How well do first-principles methods describe B6P (R-3m)?

Debye temperature. Calculations give 1416 K with MS2, 1357 K with PBE, 1412 K with r²SCANh, 1399 K with r²SCAN+rVV10, 1370 K with LDA, 1405 K with r²SCAN+D4, 1404 K with HSE06, 1400 K with r2SCAN, 1406 K with PBE0, 1353 K with PBEsol, 1403 K with HSEsol, 1371 K with PBE+D3, 1349 K with RPBE and 1356 K with AM05. Experiment gives 1160 K (boron carbide type, from elastic constants, sound velocities).

Lattice constant c. Calculations give 11.93 Å with RPBE, 11.81 Å with r²SCANh, 11.78 Å with HSE06, 11.79 Å with revTPSS, 11.85 Å with PBE, 11.83 Å with r2SCAN, 11.81 Å with vdW-DF3-opt2, 11.79 Å with MS2, 11.79 Å with AM05, 11.79 Å with PBEsol, 11.79 Å with PBE0, 11.7 Å with HSE06+D3, 11.7 Å with LDA and 11.84 Å with vdW-DF-cx. Measurements give 11.85 Å (rhombohedral, hexagonal axes), 11.861 Å (rhombohedral, ceramic, hexagonal setting, powder X-ray diffraction), 11.84 Å (rhombohedral) and 11.859 Å (powder X-ray diffraction).

Lattice thermal conductivity at 300 K. Calculations give 205.2 W/(m K) with PET-OMat-S+D3(BJ) (machine-learned potential), 195.2 W/(m K) with PBEsol, 136.7 W/(m K) with PET-MAD-S 1.6 (machine-learned potential), 200 W/(m K) with r2SCAN, 177 W/(m K) with PET-OMat-S (machine-learned potential), 202.4 W/(m K) with Boltzmann equation in r²SCAN, 141.8 W/(m K) with PET-OMAD-S (machine-learned potential) and 221.3 W/(m K) with Boltzmann equation in the hybrid HSE06, by the Boltzmann equation in HSE06. Measurements give 0.38 W/(cm K), or 38 W/(m K) (thermal conductivity, polycrystal, 298 K, impure oligocrystalline sample).